We ran r2SCAN meta-GGA on Zn8CuPd4 in #25 and found that its interband ε2 (0.5 eV) is 104, its interband ε2 (0.75 eV) is 64, its interband ε2 (1 eV) is 29, its interband ε2 (1.25 eV) is 20, its interband ε2 (1.5 eV) is 21 and its interband ε2 (2 eV) is 11. We ran r²SCAN+rVV10 on RuTe8Cl2 in #15 and found that its field gradient Vzz (Ru) is -3.52 ×10²¹ V/m², its field gradient's asymmetry (Ru) is 0.31, its quadrupole coupling size (Ru) is 39.2 MHz and its highest NQR line (Ru) is 11.5 MHz. When InKSe2 in #15 is calculated with r²SCAN + SOC, the r2SCAN gap with the coupling is 2.01 eV. Experiment gives InKSe2 (C2/c) a band gap of 2.71 eV (film, UV/visible spectroscopy). We ran r2SCAN meta-GGA on YbAu in Pnma and found that its plasma frequency is 3.21 eV, its rms Fermi velocity is 3.56 ×10⁵ m/s, its resistivity times mean free path is 17.9 ×10⁻¹⁶ Ω m², its lowest plasma frequency is 2.76 eV, its highest plasma frequency is 3.60 eV and its resistivity times mean free path along best axis is 14.2 ×10⁻¹⁶ Ω m². When Ga4IrNi3 in #139 is calculated with r2SCAN meta-GGA, the permittivity at 633 nm (ε1) is -0.61 and the permittivity at 633 nm (ε2) is 12. We ran r2SCAN meta-GGA on IrTi2N in #166 and found that its width of hyperbolic range is 0.00 eV and its mean interband ε2 from 800 to 2500 nm is 35. When Co2Mg3La2 in #12 is calculated with r2SCAN meta-GGA, the resistivity times mean free path along worst axis is 41.7 ×10⁻¹⁶ Ω m². When RuAgRb2Br6 in #12 is calculated with HSE06 hybrid DFT, the sizes of the largest moments within atomic spheres (Ru) is 0.81 μB. We ran r²SCAN+rVV10 on CdCuCsCl6 in #149 and found that its formation energy is -1.25 eV per atom. We ran r2SCAN meta-GGA on Nb5As3 in Pnma and found that its states at the Fermi level per eV per atom of its element (Nb 4d) is 0.74, its states at the Fermi level per eV per atom of its element (As 4s) is 0.013 and its states at the Fermi level per eV per atom of its element (As 4p) is 0.085. We ran r²SCAN + SOC on C8H14Cl2N10 in #2 and found that its valence spin splitting is 0.00 meV, its valence spin splitting coefficient α is 0.00 eV Å, its conduction spin splitting is 0.00 meV and its conduction spin splitting coefficient α is 0.00 eV Å. When ZnLuRbSe3 in #63 is calculated with r²SCAN+rVV10, the field gradient Vzz (Rb) is 1.84 ×10²¹ V/m², the field gradient's asymmetry (Rb) is 0.32, the quadrupole coupling size (Rb) is 5.94 MHz, the highest NQR line (Rb) is 3.02 MHz, the field gradient Vzz (Lu) is 8.93 ×10²¹ V/m² and the field gradient's asymmetry (Lu) is 0.12. We ran r2SCAN meta-GGA on Al2Sr3Ge2 in #71 and found that its quadrupole coupling size (Ge) is 7.86 MHz and its highest NQR line (Ge) is 1.31 MHz. We ran r²SCAN+rVV10 on CrInTe3 in #11 and found that its field gradient Vzz (In) is 17.7 ×10²¹ V/m², its field gradient's asymmetry (In) is 0.30, its quadrupole coupling size (In) is 331 MHz, its highest NQR line (In) is 54.8 MHz, its field gradient Vzz (Cr) is 0.48 ×10²¹ V/m² and its field gradient's asymmetry (Cr) is 0.14. We ran r²SCAN+U+rVV10 on VCaNaCl6 in #163 and found that its magnetic moment is 0.22 μB per atom. We ran r2SCAN meta-GGA on Sn5Sr4Ge2 in #10 and found that its plasma frequency is 3.19 eV, its rms Fermi velocity is 5.24 ×10⁵ m/s, its resistivity times mean free path is 26.9 ×10⁻¹⁶ Ω m², its lowest plasma frequency is 3.00 eV, its highest plasma frequency is 3.48 eV and its resistivity times mean free path along best axis is 25.0 ×10⁻¹⁶ Ω m².